Computed values

When La6CdInC2 in P4/mmm (+1.6% biaxial strain in the (110) plane) is calculated with GGA-PBEsol, the out-of-plane strain normal to (110) is -1.243 %.

When MnGaSe2Cl in P2/m is calculated with GGA-PBEsol (remark: not the ground state), the average DOS within approximately ±0.2 eV of the Fermi level is 0.207 states/eV per atom, the spin polarization near E_F is 20.81 % and the maximum atom-resolved spin moment is 4.158 μB.

When Os in P63/mmc (+3% biaxial strain in the (11-20) plane) is calculated with GGA-PBEsol, the volume per atom is 14.6 A^3/atom. Experimentally, unstrained Os (P63/mmc) has a volume of 13.98 Å³/atom (diffraction).

We ran GGA-PBE on Nb2ZrMoO8 in Pmm2 and found that its average DOS within approximately ±0.4 eV of the Fermi level is 0.823 states/eV per atom.